Compound; Space group; System; Functional; Remark; Result; measured
H-type La2Si2O7; -; +1.6% uniaxial strain along [010], other dimensions held; DFT-PBEsol; without LO-TO splitting; maximum zone-center phonon frequency (no LO-TO splitting) 997 1/cm; -
trigonal InGa5AsP5; P3m1; -; DFT-r2SCAN; -; "mass per unit volume 4.463 g/cm3; average nearest-neighbor distance ⟨d_NN⟩ 2.386 Å; lattice constant a 3.923 Å; lattice parameter c 19.35 Å; average nearest-neighbor distance at the 4-coordinate P site 2.391 Å"; -
BaCuCrF6; C2; -; DFT-HSE06; -; "maximum site-projected spin moment 2.871 μB; median photon energy of the optical transitions 12.77 eV"; -
tetragonal Mn3Fe3Co2Ni2; P4mm; -2.25% biaxial strain in the (001) plane; optB88-vdW; doubtful; "mean density of states in a window of roughly ±0.2 eV centred on E_F 1.342 states/eV per atom; spin polarization near E_F 12.27 %; maximum site-projected spin moment 2.132 μB"; -
tetragonal DyCuOSe; P4/nmm; -0.75% biaxial strain in the (100) plane; DFT-r2SCAN; -; maximum site-projected spin moment 4.803 μB; -
PdCo2Sn4; C2/m; -; DFT-PBEsol; -; K_0 121 GPa; -
orthorhombic Sr2CaNP; Imma; -; BLYP+D3; -; ΔE_f -1.34 eV per atom; -
beta-BeO; -; -3% uniaxial strain along [100]; DFT-PBEsol; -; volume per atom 7.0 Å^3/atom; unstrained BeO (P42/mnm): volume 6.97 Å³/atom (diffraction)